Computed values

When Ta6HfRu [I4/mmm] is calculated with PET-MAD-S 1.6 (machine-learned potential), the volume is 17.7 Å^3/atom.

We ran vdW-DF-cx on BaPt2B2 [I4/mmm] and found that its volume is 17.2 Å^3/atom.

When Li2HfF6 [P-31m] (at a pressure of 9 GPa) is calculated with rev-vdW-DF2, the volume is 9.9 Å^3/atom. When Li2HfF6 (P-31m) at ambient pressure is measured, the volume is 11.06 Å³/atom (293 K, diffraction).

We ran r²SCAN+D3(BJ) on MoS2 [P-6m2] (-1.5% equibiaxial strain in (0001)) and found that its volume is 17.9 Å^3/atom. When unstrained MoS2 (R3m) is measured, the volume is 17.68 Å³/atom (diffraction).